DFT results

BaCO3 (space group P21/m) by PBE => average volume per atom 16.5 Å³/atom; vs lab value: BaCO3 (Pnma): volume = 15.19 Å³/atom (diffraction)
OsInGa2 (space group Pmn21) by r²SCAN => average volume per atom 19.5 Å³/atom
KNaPd (space group Pnma) by r²SCAN => crystal density 3.24 g/cm3, formation energy ΔE_cp relative to the most competing phases 137 meV per atom, cohesive energy of the solid 1.96 eV per atom
Cs7Co7O16 (space group P-4), element: Cs by r2SCAN+U => average binding energy of interstitial Cs 2.65 eV per atom, volumetric strain ΔV/V_0 due to filling with Cs 3.2 %, energy above competing phases after full Cs insertion 77 meV per atom
CdB2O4 (space group P21/c) by DD-r2SCANH with spin-orbit coupling => calculated energy band gap 6.91 eV
Mn2FeCl6 (space group P-31m) by r2SCAN+U => average volume per atom 23.8 Å³/atom
RbBaNbO4 (space group P-3m1) by PBE => crystal density 4.42 g/cm3, formation energy ΔE_cp relative to the most competing phases -37 meV per atom, cohesive energy of the solid 5.78 eV per atom
TlInCl2 (space group R-3m) by r2SCAN+rVV10 => net spin moment 0.00 μ_B/atom
Na2PbP4O12 (space group P4/nbm) by r²SCAN => net spin moment 0.00 μ_B/atom
RbNaCdTe2 (space group P3m1) by HSEsol => average volume per atom 35.1 Å³/atom
YN (space group Cmcm) by PBE => crystal density 5.12 g/cm3, formation energy ΔE_cp relative to the most competing phases 308 meV per atom, cohesive energy of the solid 6.13 eV per atom; vs lab value: YN (Fm-3m): cohesive energy = 1197 kJ/mol (heats of formation); YN (phase not stated): density = 5.9 g/cm³ (theoretical density, cubic)
ordered Na0.5Li0.5BO2 (space group P21) by r²SCAN => E_f -2.43 eV per atom